[PET-OMAD-S (machine-learned potential)] HgCd3Se2Te2 (R3m): volume per atom = 31.2 Å³ per atom
[GGA-PBEsol] LuRbS2 (#194): volume per atom = 25.3 Å³ per atom; vs experiment: LuRbS2 (R-3m): volume = 26.25 Å³/atom (293 K, diffraction)
[MACE-MPA-0 (machine-learned potential)] Al4Pt2Ti (#166): volume per atom = 15.9 Å³ per atom
[MEAM (force field)] hcp Co (P63/mmc): volume per atom = 11.1 Å³ per atom; vs experiment: volume = 11.07 Å³/atom (diffraction)